We ran DFT (r2SCAN) on triclinic AgMg(SO4)2 (P-1, no. 2) and found that its volume is 12 Å³/atom.

When cubic Sr6Mg23 (Fm-3m, no. 225) is calculated with DFT (r2SCAN), the volume is 28 Å³/atom. Measurements on Sr6Mg23 (Fm-3m) find a volume of 28.60 Å³/atom (diffraction).

We ran DFT (r2SCAN) on tetragonal K2PdF5 (P4/mmm, no. 123) and found that its volume is 18 Å³/atom.

When cubic K3HTe (Pm-3m, no. 221) is calculated with r2SCAN+rVV10, the volume is 30 Å³/atom.

We ran DFT (r2SCAN) on La5Co2Ag2 (Cmce) and found that its volume is 27 Å³/atom.

We ran DFT (r2SCAN) on orthorhombic LiGaSnO4 (Imma, no. 74) and found that its volume is 11 Å³/atom.

When orthorhombic C8H5ClIN3 (Pna21, no. 33) is calculated with r2SCAN+rVV10, the volume is 13 Å³/atom.

We ran r2SCAN+rVV10 on triclinic Rb2SnSe2S (P-1, no. 2) and found that its volume is 35 Å³/atom.

We ran DFT (r2SCAN) on tetragonal ScTi2Cu4 (I4/mmm, no. 139) and found that its volume is 14 Å³/atom.

We ran r2SCAN+U on CoCrSbO6 (P42nm) and found that its volume is 10 Å³/atom.

When rhombohedral Y4Zn3Ga (R-3m, no. 166) is calculated with DFT (r2SCAN), the volume is 23 Å³/atom.

We ran DFT (r2SCAN) on tetragonal Y4ZrAl5 (P4/mmm, no. 123) and found that its volume is 23 Å³/atom.

When tetragonal NaScVF6 (P42nm, no. 102) is calculated with r2SCAN+U, the volume is 13 Å³/atom.

When orthorhombic Cs2HfTe3 (Cmcm, no. 63) is calculated with r2SCAN+rVV10, the volume is 44 Å³/atom.

We ran DFT (r2SCAN) on Fe4Co3 (I4/mmm) and found that its volume is 11 Å³/atom.

When orthorhombic CaPt2Zn5 (Immm, no. 71) is calculated with DFT (r2SCAN), the volume is 18 Å³/atom.

When monoclinic KNa2PO2S2 (C2, no. 5) is calculated with DFT (r2SCAN), the volume is 20 Å³/atom.

When rhombohedral Pd4GeSe8 (R-3m, no. 166) is calculated with DFT (r2SCAN), the volume is 22 Å³/atom.

When orthorhombic Sr2Pt4Al5 (Fmmm, no. 69) is calculated with DFT (r2SCAN), the volume is 21 Å³/atom.

When monoclinic Na2Cu3O4 (C2/m, no. 12) is calculated with DFT (r2SCAN), the volume is 11 Å³/atom.

We ran DFT (r2SCAN) on monoclinic AmCm3(PO4)4 (Cm, no. 8) and found that its volume is 13 Å³/atom.

We ran r2SCAN+rVV10 on monoclinic KNaCeSe3 (P21/m, no. 11) and found that its volume is 28 Å³/atom.

When orthorhombic SrAmO4 (Pbcm, no. 57) is calculated with DFT (r2SCAN), the volume is 15 Å³/atom.

We ran r2SCAN+rVV10 on tetragonal ordered Rb2Se0.5S0.5 (P4/mmm, no. 123) and found that its volume is 40 Å³/atom.